Calculated properties

We ran GLLB-SC on orthorhombic ordered Zr0.25Hf0.75O2 (space group Cmmm) and found that its calculated bandgap energy is 6.75 eV.
When orthorhombic ordered GaAs0.25Sb0.75 (space group Amm2) (uniaxially strained by +0.5% along [010]) is calculated with DFT-PBE, the total energy per atom referenced to zero strain is 0.179 meV/atom and the σ_uniaxial (tensile > 0) is 0.399 GPa.
When InGaAlAs3 (space group P3m1) is calculated with AM05 (remark: doubtful: the gap is so narrow that the bands may be inverted), the hole effective mass m_h* harmonically averaged over directions is 0.072 m0.
When RbI (space group Pm-3m) (on the lattice of KI) is calculated with r2SCANh, the calculated smallest valence-to-conduction band gap at the same k-point is 5.121 eV. In the lab, unstrained RbI (rocksalt, Fm-3m) shows a band gap of 6.1 eV.
When defect chalcopyrite CdGa2Te4 (space group I-4) is calculated with PBE+D3, the G_H is 15.73 GPa, the isotropic Young's modulus in the Voigt–Reuss–Hill (VRH) scheme is 39.84 GPa, the c11 is 41.32 GPa, the c12 is 17.38 GPa and the c13 is 24.07 GPa.
We ran DFT-PBE on hexagonal HfN (space group P63/mmc) and found that its volume per atom is 11.6 A^3/atom. In the lab, HfN (Fm-3m) shows a volume of 11.53 Å³/atom (diffraction).
When LiF (space group Fm-3m) (+0.8% uniaxial strain along [001]) is calculated with WC, the calculated smallest valence-to-conduction band gap at the same k-point is 9.072 eV. Experiment gives unstrained LiF (Fm-3m) a band gap of 13.6 eV (direct).
When CaAu2ZrSe4 (space group I-4m2) is calculated with DFT-PBE, the volume per atom is 24.8 A^3/atom.
When CaCu5-type LaCo5 (space group P6/mmm) (+1% biaxial strain in the (0001) plane) is calculated with DFT-PBE, the calculated bandgap energy is 0.00 eV.
When tetragonal CdFeMnPb (space group P4mm) is calculated with DFT (LDA), the net spin moment is 1.45 Bohr magnetons per atom.
We ran rSCAN on a sheet of ClScTe (remark: doubtful: it includes the strain energy of another functional's geometry) and found that its formation energy from the elements is -1.59 eV per atom.
When Fe (space group I4/mmm) (+6.75% shear strain between [100] and [001]) is calculated with DFT-PBE, the mean distance to the closest neighbouring atom is 2.419 Å, the shortest bond length from Fe to its first coordination sphere is 2.419 Å and the maximum distance from Fe to its first-shell neighbors is 2.572 Å.
We ran MACE-MPA-0 (machine-learned potential) on hexagonal AlAu2Mg (space group P63/mmc) (uniaxially strained by -3% along [0001]) and found that its total energy per atom referenced to zero strain is 5.577 meV/atom and its σ_uniaxial (tensile > 0) is -3.509 GPa.
We ran DFT-PBEsol on hexagonal Mn3Sn (space group P63/mmc) ((0001) in-plane biaxial strain of +0.5%) and found that its volume per atom is 13.3 A^3/atom.
We ran GFN1-xTB (tight binding) on rhombohedral Al4As2NP (space group R3m) (P = 9 GPa) and found that its volume per atom is 17.5 A^3/atom.
When rhombohedral BiO6RuSc2 (space group R3) is calculated with MACE-MPA-0 (machine-learned potential) (remark: without LO-TO splitting), the top zone-centre optical mode is 548 1/cm.
When trigonal AlCCrTa (space group P-3m1) (P = 20 GPa) is calculated with rSCAN, the calculated bandgap energy is 0.00 eV.
When rhombohedral Sb (space group R-3m) (ε = +2.4% along [0001], all other strain components zero) is calculated with SCAN (remark: doubtful: the k-mesh, or the interpolation on it, may be too coarse), the density of states within about 0.2 eV of the Fermi energy is 0.071 states/eV per atom.
When trigonal C2GePb3 (space group P3m1) is calculated with PET-OMAD-S (machine-learned potential), the G_H is 19.74 GPa, the isotropic Young's modulus in the Voigt–Reuss–Hill (VRH) scheme is 53.58 GPa, the c11 is 86.65 GPa, the c12 is 45.46 GPa, the c13 is 51.22 GPa and the c33 is 95.35 GPa.
We ran DFT-r2SCAN on NiAl (space group Pm-3m) (on the lattice of PdAl) and found that its net spin moment is 0.00 Bohr magnetons per atom.
When orthorhombic Li2PdSe2 (space group Immm) is calculated with DFT-r2SCAN, the volume per atom is 21.3 A^3/atom.
When rhombohedral BiSe2Tl (space group R-3m) (lattice parameters set to TlBiS2 values) is calculated with DFT-PBEsol, the mean distance to the closest neighbouring atom is 2.934 Å and the mean distance between the selenium site and the 6 closest atoms is 2.974 Å.
When trigonal ordered ZnS0.5Se0.25Te0.25 (space group P3m1) (P3m1 atomic arrangement with 10% mixed pairs) is calculated with DFT-PBE, the volume per atom is 23.3 A^3/atom.
When orthorhombic GeO6Si2 (space group C222) (uniaxially strained by -1.5% along [001]) is calculated with HSE06@PBE, the calculated bandgap energy is 6.75 eV.